Simulation summary

Q: What does r2SCAN give for Li2TaNbO6 (space group C2) (uniaxial [010] strain of +1%)?
A: The computed Eg^dir is 4.263 eV.

Q: What does PET-OMat-S+D3(BJ) (machine-learned potential) give for beta-InGaO3 (+1.5% equibiaxial strain in (001))?
A: The E_strained − E_unstrained is 4.664 meV per atom and the half-trace of the in-plane stress tensor (compression negative) is 3.874 GPa.

Q: What does HSE06@PBE give for BaHgSe2 (space group R-3m)?
A: The computed VBM–CBM gap is 2.76 eV.
When BaHgSe2 (Pmc21) is measured, the band gap is 1.56 eV (optical diffuse reflectance spectroscopy).

Task: estimate the LDA result for cubic strontium hafnate.
Answer: computed Eg^dir 3.885 eV
When SrHfO3 (Pnma) is measured, the band gap is 6.1 eV (film, spectroscopic ellipsometry).

Task: estimate the MS2 result for Pd2Ni2GeSi3 (space group Pm) (+3% equibiaxial strain in (001)).
Answer: mean density of states in a window of roughly ±0.2 eV centred on EF 0.255 states/eV per atom

Q: What does PBE0@PBE give for SnSiO4 (space group P-42_1m)?
A: The computed Eg^dir is 4.654 eV.

Task: estimate the PBEsol result for TiZr2NbSi4 (space group Pmmm) (-2.4% biaxial strain in the (001) plane).
Answer: cell parameter a 3.630 angstrom, unit cell dimension b 4.460 angstrom, unit-cell parameter c 7.784 angstrom, crystallographic density Dx 5.740 g cm⁻³, average nearest-neighbour interatomic distance 2.627 angstrom and d_min(Si–first shell) 2.578 angstrom

Q: What does PBEsol give for Y6ScInN8 (space group C2/m) (uniaxial [100] strain of +4.5%)?
A: The mh* (harmonic average over directions) is 0.509 m0, the E_strained − E_unstrained is 25.42 meV per atom and the σ_uniaxial (tensile > 0) is 13.46 GPa.

Q: What does EAM (force field) give for TiMoCu2 (space group P4mm) (remark: doubtful: it relaxed to a cell whose proportions differ from the given one's by over 8%)?
A: The lowest zone-centre optic mode frequency (negative when imaginary) is 148.1 cm⁻¹.

Task: estimate the r2SCAN result for spinel CdCr2S4 (space group Fd-3m).
Answer: lowest zone-centre optic mode frequency (negative when imaginary) 96.74 cm⁻¹

Q: What does LDA give for rock-salt indium antimonide (space group Fm-3m)?
A: The bulk modulus is 62 GPa.
Experiment gives InSb (F-43m) a bulk modulus of 46.9 GPa (298 K, adiabatic).

Q: What does PBE give for InGaP2 (space group P3m1) ([1-100]–[11-20] shear strain: +3.6%)?
A: The computed VBM–CBM gap is 0.36 eV.
Experimentally, InGaP2 (phase not stated) has a band gap of 1.83 eV (p-type layer in tandem cell).